monoclinic K2Ti2O5 (#12) was studied in HSE06, where its calculated least direct gap equals 5.05 eV.

Experimentally, V2O5 (Pmmn) has a smallest direct gap of 2.3 eV (powder, diffuse reflectance). Within HSE06, alpha-V2O5 is found to have a calculated least direct gap of 3.63 eV.

Within HSE06, trigonal ScInI6 (#162) is found to have a calculated least direct gap of 2.38 eV and a calculated band gap with spin-orbit coupling of 2.01 eV.

HfPtGe (P63mc) was studied in HSE06, where its calculated least direct gap equals 0.95 eV and its calculated band gap with spin-orbit coupling equals 0.63 eV.